Computed values

* wolframite-type MgWO4 in P2/c, -0.5% biaxial strain in the (001) plane: GW (G₀W₀@r²SCAN) calculated band gap 5.36 eV; vs expt.: unstrained MgWO4 (wolframite, P2/c): band gap 4.06 eV (direct, optical absorption)
* BaReF6 in R-3: HLE17 calculated band gap 2.84 eV
* TaP in Fm-3m: r²SCAN calculated band gap 0.00 eV; vs expt.: TaP (I41md): band gap 0 eV (metallic, no gap)
* InNF in C2/m: HSE06 calculated band gap 2.80 eV
* Mg2ZnSe2Te in I-4m2: GW (G₀W₀@r²SCAN) calculated band gap 3.19 eV
* Fe5CoNi in Cm, -4.5% biaxial strain in (100), no Poisson relaxation: GGA-PBEsol calculated band gap 0.00 eV
* NiAs-type PtSn, (11-20) biaxial strain, ε = +0.75%: r²SCAN calculated band gap 0.00 eV; vs expt.: unstrained PtSn (B8_1, P63/mmc): band gap 0 eV (a metal, no gap)
* In4GaB2P7 in Imm2, (010) biaxial strain, ε = +1%: HSE12 calculated band gap 1.29 eV
* Ag2GeS3 in Cc: r²SCAN calculated band gap 0.86 eV; vs expt.: Ag2GeS3 (Cmc21): optical gap 2.04 eV (extrapolated as for an indirect gap, at an unstated temperature, by diffuse reflectance, on a polycrystalline sample)
* SrZrN2 in I-42d: r²SCANh calculated band gap 3.27 eV
* Au3Ag4In2 in C2/m: AM05 calculated band gap 0.00 eV
* Sn2GeN in P63/mmc: HSE06 calculated band gap 0.00 eV